Task: estimate the r²SCAN+rVV10 result for InGaS2 in P-6m2 (+3% biaxial strain in the (0001) plane).
Answer: lowest optical phonon at the zone centre (negative if imaginary) 28.12 cm⁻¹

Task: estimate the PET-OMat-S (machine-learned potential) result for Na<sub>2</sub>PbNP in P4/mmm, tetragonal.
Answer: lowest optical phonon at the zone centre (negative if imaginary) -110.2 cm⁻¹

Task: estimate the DFT-PBE result for NbRh<sub>3</sub> intermetallic in Pm-3m, cubic.
Answer: lowest optical phonon at the zone centre (negative if imaginary) 142.5 cm⁻¹

Task: estimate the SevenNet-l3i5 (machine-learned potential) result for NiWO4 in P2/c (+1% uniaxial strain along [100]) (remark: not the ground state).
Answer: lowest optical phonon at the zone centre (negative if imaginary) 93.72 cm⁻¹

Q: What does optB88-vdW give for Cd4SSeTe2 in Pm?
A: The lowest optical phonon at the zone centre (negative if imaginary) is 10.67 cm⁻¹.

Task: estimate the DFT-PBE result for PbFCl-type BaFCl.
Answer: lowest optical phonon at the zone centre (negative if imaginary) 75.94 cm⁻¹, mean electronic relative permittivity 2.923, long-wavelength refractive index (mean over directions) 1.710 and birefringence (extraordinary less ordinary index) -0.012
In experiments on it, the refractive index is 1.64 (tetragonal, at 589 nm, single index listed).

Q: What does r²SCAN+D3(BJ) give for tetragonal AgI?
A: The lowest optical phonon at the zone centre (negative if imaginary) is 29.84 cm⁻¹.

Q: What does DFT-r2SCAN give for ordered PtCd<sub>0.5</sub>Zn<sub>0.5</sub> in P4/mmm, tetragonal?
A: The lowest optical phonon at the zone centre (negative if imaginary) is 73.03 cm⁻¹.

Task: estimate the DFT-r2SCAN result for TaWN2 in Pmm2 (+1% biaxial strain in the (010) plane).
Answer: lowest optical phonon at the zone centre (negative if imaginary) 131.6 cm⁻¹

Task: estimate the DFT-PBEsol result for InAl<sub>2</sub>P<sub>2</sub>As in Imm2, orthorhombic.
Answer: lowest optical phonon at the zone centre (negative if imaginary) 77.05 cm⁻¹

Q: What does DFT-PBEsol give for Rb2TeF6 in Fm-3m?
A: The lowest optical phonon at the zone centre (negative if imaginary) is 21.68 cm⁻¹.

Task: estimate the PET-OMat-S (machine-learned potential) result for Sc<sub>4</sub>Y<sub>3</sub>N<sub>7</sub> (scandium yttrium nitride) in C2/m, monoclinic.
Answer: lowest optical phonon at the zone centre (negative if imaginary) 132.7 cm⁻¹

Q: What does CHGNet 0.3.0 (machine-learned potential) give for NiNbO4 in P2/c?
A: The lowest optical phonon at the zone centre (negative if imaginary) is 118.0 cm⁻¹.

Q: What does PET-OMat-S (machine-learned potential) give for Mg<sub>2</sub>SbCl in P3m1, trigonal?
A: The lowest optical phonon at the zone centre (negative if imaginary) is 34.44 cm⁻¹.

Q: What does PBE+D3 give for ZnSnN<sub>2</sub> (zinc tin nitride) in R3m, rhombohedral?
A: The lowest optical phonon at the zone centre (negative if imaginary) is 90.13 cm⁻¹.

Q: What does DFT-PBE give for ZrBrCl in P4/nmm (on the lattice of TiBrCl)?
A: The lowest optical phonon at the zone centre (negative if imaginary) is -120.7 cm⁻¹.

Task: estimate the DFT-PBE result for Al<sub>3</sub>P<sub>2</sub>As in Pmm2, orthorhombic (sheared by +1.2% between the [001] and [100] axes).
Answer: lowest optical phonon at the zone centre (negative if imaginary) 75.94 cm⁻¹

Q: What does DFT-PBEsol give for ordered Ge<sub>0.25</sub>Si<sub>0.75</sub> in R3m, rhombohedral (under biaxial strain of +1.2% in the (0001) plane)?
A: The lowest optical phonon at the zone centre (negative if imaginary) is 89.27 cm⁻¹.

Task: estimate the rev-vdW-DF2 result for BN in Fmm2, orthorhombic (under biaxial strain of +4.5% in the (010) plane).
Answer: lowest optical phonon at the zone centre (negative if imaginary) 749.8 cm⁻¹

Q: What does PET-OMat-S (machine-learned potential) give for Ba<sub>2</sub>SnTiO<sub>6</sub> (barium tin titanium oxide) in P4/mmm, tetragonal?
A: The lowest optical phonon at the zone centre (negative if imaginary) is -311.6 cm⁻¹.

Task: estimate the GFN1-xTB (tight binding) result for InGa<sub>4</sub>AlP<sub>6</sub> (indium gallium aluminum phosphide) in P3m1, trigonal.
Answer: lowest optical phonon at the zone centre (negative if imaginary) 40.81 cm⁻¹

Q: What does PET-OMat-S (machine-learned potential) give for PtNiGe in Pm?
A: The lowest optical phonon at the zone centre (negative if imaginary) is 32.95 cm⁻¹.

Task: estimate the PET-OMAD-S+D3(BJ) (machine-learned potential) result for CdI2-type NiO<sub>2</sub> (under biaxial strain of +0.75% in the (0001) plane).
Answer: lowest optical phonon at the zone centre (negative if imaginary) 475.2 cm⁻¹

Task: estimate the DFT (LDA) result for ZrSiGe<sub>2</sub> in P3m1, trigonal.
Answer: lowest optical phonon at the zone centre (negative if imaginary) -28.67 cm⁻¹

Q: What does DFT-PBEsol give for ordered Cd<sub>0.5</sub>Zn<sub>0.5</sub>Te in P3m1, trigonal?
A: The lowest optical phonon at the zone centre (negative if imaginary) is 32.46 cm⁻¹.

Task: estimate the DFT (LDA) result for half-Heusler ZrCoBi (-0.75% uniaxial deformation along [110]).
Answer: lowest optical phonon at the zone centre (negative if imaginary) 187.1 cm⁻¹

Q: What does DFT-PBE give for ordered In<sub>0.5</sub>Al<sub>0.5</sub>P in P-4m2, tetragonal (under biaxial strain of +1% in the (001) plane, other dimensions fixed)?
A: The lowest optical phonon at the zone centre (negative if imaginary) is 102.4 cm⁻¹, the mean electronic relative permittivity is 9.585 and the long-wavelength refractive index (mean over directions) is 3.096.
Experiment gives In0.5Al0.5P (alloy, F-43m) a refractive index of 2.9251 (film, at 1735.21 nm, spectroscopic ellipsometry at 1.735 µm).

Q: What does PET-OMat-S (machine-learned potential) give for ZnGa6SiN8 in P-42m?
A: The lowest optical phonon at the zone centre (negative if imaginary) is 139.9 cm⁻¹.

Q: What does MACE-MPA-0 (machine-learned potential) give for a two-dimensional (2D) nanosheet of HfSe<sub>2</sub> (hafnium selenide) (uniaxial strain of +0.8% in the sheet plane, transverse to the shortest primitive vector)?
A: The lowest optical phonon at the zone centre (negative if imaginary) is 109.3 cm⁻¹.

Q: What does MACE-MPA-0 (machine-learned potential) give for Mo<sub>3</sub>Fe<sub>3</sub>Ga<sub>2</sub>C<sub>2</sub> (molybdenum iron gallium carbide) in P-4m2, tetragonal?
A: The lowest optical phonon at the zone centre (negative if imaginary) is 74.84 cm⁻¹.

Q: What does DFT-PBEsol give for CoNiSi4 in P4/mmm (+1% biaxial strain in the (001) plane)?
A: The lowest optical phonon at the zone centre (negative if imaginary) is 177.1 cm⁻¹.

Task: estimate the MACE-MPA-0+D3(BJ) (machine-learned potential) result for Sb<sub>2</sub>GeO<sub>5</sub> in Cmc2<sub>1</sub>, orthorhombic.
Answer: lowest optical phonon at the zone centre (negative if imaginary) 47.44 cm⁻¹